crystal & space group & system & observed & functional & calculated band gap Eg [eV] \\
\hline
CaNiO2 & P4/mmm & at 4 GPa & - & r²SCAN & 0.00 \\
YWN3 & P21/m & - & - & HSE & 2.34 \\
A15 V3Si & Pm-3n & +0.5% uniaxial strain along [110] & unstrained V3Si (Pm-3n): band gap = 0 eV (a metal, no gap) & r²SCAN & 0.00 \\
monoclinic Mg2MnWO6 & P2_1/c & spins ferromagnetic & - & SCAN & 0.67 \\
hexagonal BaAu2Si & P6_3/mmc & - & - & HSE & 0.00 \\
orthorhombic La2Ag3Au & Pmm2 & - & - & AM05 & 0.00 \\
C14 TaCo2 & - & - & - & PBEsol+DMFT & 0.00 \\
SnSb2Se2Te2 & I-4m2 & - & - & HSE & 0.00 \\
trigonal MgZn2O3 & P3m1 & +2.4% uniaxial strain along [11-20], other dimensions held & MgZn2O3 (alloy, P63mc): band gap = 3.99 eV (film, optical transmission) & OFR2 & 1.13 \\
rhombohedral CsS3Br & R3m & - & - & HSE & 2.60 \\
orthorhombic SnGe4Se5 & Immm & +2% uniaxial strain along [001] & - & HSE & 0.00 \\
triclinic C6H5ClN2 & P-1 & - & - & HISS & 4.03 \\